Computed values

compound; space group; case; functional; remark; result; experimental value
La2ScAlO6; #123; (1,1) superlattice; SevenNet-0 (machine-learned potential); -; mean atomic volume 12.3 Å^3/atom; -
Li4Hf2TaV; Pmm2; 1 + 1 superlattice; MS2; doubtful: it includes the strain energy of another functional's geometry; formation energy per atom 0.43 eV atom⁻¹; -
NiPtFe2; #123; (4,4) superlattice; DFT (PBE); -; mean atomic volume 12.7 Å^3/atom; -
gallium selenide; -; freestanding sheet; LAK; -; E_vac − E_VBM 6.11 eV; -
ThAg2; #191; -; PET-OMat-S (machine-learned potential); -; mean atomic volume 23.2 Å^3/atom; volume 22.65 Å³/atom (diffraction)
NiClBr; -; sheet, two layers, turned 180°, Cl over Ni; hybrid DFT (HSE06); -; computed band gap Eg 3.07 eV; -
VGeO4; Cmmm; 1 + 1 superlattice; revPBE; doubtful; "average DOS within approximately ±0.4 eV of the Fermi level 0.379 states/eV per atom; electron spin polarization in an energy window around EF 89.42 %"; -
gallium(II) sulfide; -; freestanding sheet, bilayer, 180° twist, S above a hollow site; PBE+D3; -; computed band gap Eg 2.02 eV; -
lanthanum yttrium oxide; #156; (1,1) superlattice; DFT (PBE); -; average ε∞ 4.607; -
Ti4Ag2LiCu; #99; (2,2) superlattice; DFT (PBE); -; formation energy per atom -0.05 eV atom⁻¹; -
ordered W0.5Mo0.5SeS; #187; (2,2) superlattice; GLLB-SC; doubtful; conduction-band effective mass 0.52 m_0; -
TaNbTiCN2; #6; (1,1) superlattice; DFT (r2SCAN); -; average DOS within approximately ±0.4 eV of the Fermi level 0.403 states/eV per atom; -
half-Heusler TiNiGe; #216; -; DFT (PBE); -; conduction-band effective mass 0.96 m_0; -
LiMg; #187; (1,1) superlattice; DFT-LDA; -; computed band gap Eg 0.00 eV; -
WSTe; -; freestanding sheet, bilayer, parallel stacking, S over W; HSE06@PBE; doubtful; E_vac − E_VBM 3.39 eV; -
WSSe; -; freestanding sheet, bilayer, parallel stacking, S over W; PBE+D3(BJ); -; computed band gap Eg 1.06 eV; -
Nb; Im-3m; -; MACE-MPA-0 (machine-learned potential); -; mean atomic volume 18.2 Å^3/atom; volume 18.56 Å³/atom (diffraction)
ordered Mg0.5Zn0.25Cd0.25O; #115; (1,1) superlattice; DFT (PBEsol); -; ε(0) 8.1; -
Al2MnNi; #123; -; PW91; -; "average DOS within approximately ±0.4 eV of the Fermi level 0.483 states/eV per atom; electron spin polarization in an energy window around EF -19.78 %; maximum site-projected spin moment 2.237 Bohr magnetons"; -
cadmium chloride; -; freestanding sheet, bilayer, parallel stacking, Cl over Cd; HSE03; -; electron affinity χ 3.85 eV; -
YAuZn; #107; -; PW91+SOC; doubtful; average DOS within approximately ±0.4 eV of the Fermi level 0.476 states/eV per atom; -
Al2InGaP2As2; R3m; 2 + 2 superlattice; DFT (PBE); -; "ρ 3.960 g cm⁻³; mean distance to the closest neighbouring atom 2.430 Å; lattice parameter a 4.068 Å; c 79.06 Å; mean separation ⟨d⟩ between gallium and its 4 closest neighbors 2.467 Å; mean separation ⟨d⟩ between indium and its 4 closest neighbors 2.564 Å"; -
Ir4Pd3Au3; Pmmn; 2 + 2 superlattice; DFT (PBEsol); -; formation energy per atom 0.28 eV atom⁻¹; -
lanthanum scandate; #194; -; DFT (PBE); -; "ρ 5.036 g cm⁻³; mean distance to the closest neighbouring atom 2.143 Å; lattice parameter a 3.773 Å; c 12.41 Å; mean separation ⟨d⟩ between lanthanum and its 6 closest neighbors 2.424 Å"; LaScO3 (perovskite, Pnma): density 5.786 g/cm³ (from unit-cell volume)